DFT results

Ag5CuAs2S8 (space group C2, no. 5) / DFT (PBEsol) / volume: 21.1 Å³ per atom
ZrSiO4 (space group I41/amd) / rigid-ion Morse (force field) / volume: 10.9 Å³ per atom [measured: volume = 10.94 Å³/atom (diffraction)]
VMn2B4 (space group P1, no. 1) / SevenNet-0 (machine-learned potential) / volume: 8.1 Å³ per atom
CuSr2P2O8 (space group C2/m, no. 12) / SevenNet-l3i5 (machine-learned potential) (remark: not the ground state) / volume: 14.8 Å³ per atom
PtTaZrGe2 (space group Cm, no. 8) / r2SCAN meta-GGA / volume: 17.2 Å³ per atom
V8Sn (space group I4/mmm) / r2SCAN meta-GGA / volume: 14.2 Å³ per atom
PbAt2 (space group Cmc2_1, no. 36) / r2SCAN+rVV10 / volume: 44.5 Å³ per atom
Pd6Ca2Sb (space group C2/m, no. 12) / DFT (PBEsol) / volume: 18.6 Å³ per atom
ReMo4S9Te (space group Cm, no. 8) / r2SCAN+D3(BJ) / volume: 18.8 Å³ per atom
Sc6SbSe5 (space group C2/m, no. 12) / PET-OMat-S (machine-learned potential) / volume: 21.4 Å³ per atom
TlAg2AsS4 (space group I222, no. 23) / r2SCAN meta-GGA / volume: 23.9 Å³ per atom
Cd2PdMn3Ti2 (space group Fmmm, no. 69) / DFT (PBEsol) (remark: doubtful) / volume: 14.8 Å³ per atom
Pb3SrO4 (space group Pm-3m, no. 221) / WC / volume: 17.4 Å³ per atom
IrGeSe (space group P2_1, no. 4) / r2SCAN meta-GGA / volume: 18.0 Å³ per atom
Al2In3N4As (space group R3m, no. 160) / PET-MAD-S 1.6 (machine-learned potential) / volume: 15.6 Å³ per atom
scheelite-type CrSrO4 / r2SCAN meta-GGA / volume: 13.8 Å³ per atom [measured: CrSrO4 (P21/c): volume = 14.26 Å³/atom (diffraction)]